Simulation summary

formula & space group & case & method & remark & result & measured \\
\hline
MnPt2Se6 & C2/m, monoclinic & opposite spins on successive (110) layers & r2SCAN+rVV10 & - & atomic volume 22.2 A^3/atom & - \\
CaAl2S4 & I422, tetragonal & ε_[100] = -0.8%, uniaxial & TASK & - & effective mass of electrons 0.54 mₑ & - \\
KRb5Cu2Br4 & C2/m, monoclinic & - & DFT (PBEsol) & doubtful & effective mass of electrons 0.74 mₑ & - \\
ordered Ga0.75Al0.25As & Cm, monoclinic & - & DFT-LDA & - & directional harmonic mean hole mass ⟨1/m_h*⟩⁻¹ 0.125 mₑ & - \\
U3O8 & Cmmm, orthorhombic & input structure: Cmmm, No. 65 & MACE-MPA-0 (machine-learned potential) & - & atomic volume 15.5 A^3/atom & U3O8 (C222): volume 15.08 Å³/atom (diffraction) \\
Al5InP2As4 & P3m1, trigonal & ε_[1-100] = +1%, uniaxial & HSE06 hybrid DFT & - & length of lattice vector a 4.038 angstrom; lattice parameter c 19.68 angstrom; D_calc 3.678 g cm⁻³; average nearest-neighbor distance 2.441 angstrom; minimum distance from In to its nearest neighbors 2.552 angstrom; longest In–neighbour distance in the first coordination sphere 2.554 angstrom & - \\
C2H4N2Te2 & P21/c, monoclinic & - & rVV10 & - & enthalpy of formation 0.25 eV/atom & - \\
Sc4P2SbAsO16 & Immm & +1.2% uniaxial strain along [010] & r2SCAN meta-GGA & - & length of lattice vector a 6.363 angstrom; cell length b 6.758 angstrom; lattice parameter c 11.69 angstrom; D_calc 4.587 g cm⁻³; average nearest-neighbor distance 1.813 angstrom; minimum distance from Sb to its nearest neighbors 1.898 angstrom & - \\
CeRu2Si2 & I4/mmm, tetragonal & - & LDA+U & - & calculated bandgap 0.00 eV & band gap 0 eV (tetragonal, a metal, no gap) \\
Ag2Al & C2/c & - & DFT (PBEsol) & - & DOS within ~0.2 eV of E_F 0.296 states/eV per atom & - \\
Lu2InSi2 & Immm, orthorhombic & - & HSE06 hybrid DFT & - & calculated bandgap 0.00 eV & - \\
Pt2Ni3Pb4 & P3m1, trigonal & - & HSE06 hybrid DFT & - & DOS within ~0.2 eV of E_F 0.372 states/eV per atom & - \\
VB & I41/amd, tetragonal & P = 10 GPa & vdW-DF-cx & - & DOS within ~0.2 eV of E_F 0.315 states/eV per atom & - \\
MnGe2 & P4/mmm, tetragonal & opposite spins on successive (100) layers & TM & - & magnetic moment per atom 0.00 μB/atom & - \\
In3GaAl2As6 & Cm, monoclinic & - & r2SCAN meta-GGA & - & effective mass of electrons 0.06 mₑ & - \\
SrPdCl6 & R-3m, rhombohedral & - & HSE06 hybrid DFT & doubtful: it relaxed to a cell whose proportions differ from the given one's by over 8% & atomic volume 31.9 A^3/atom & - \\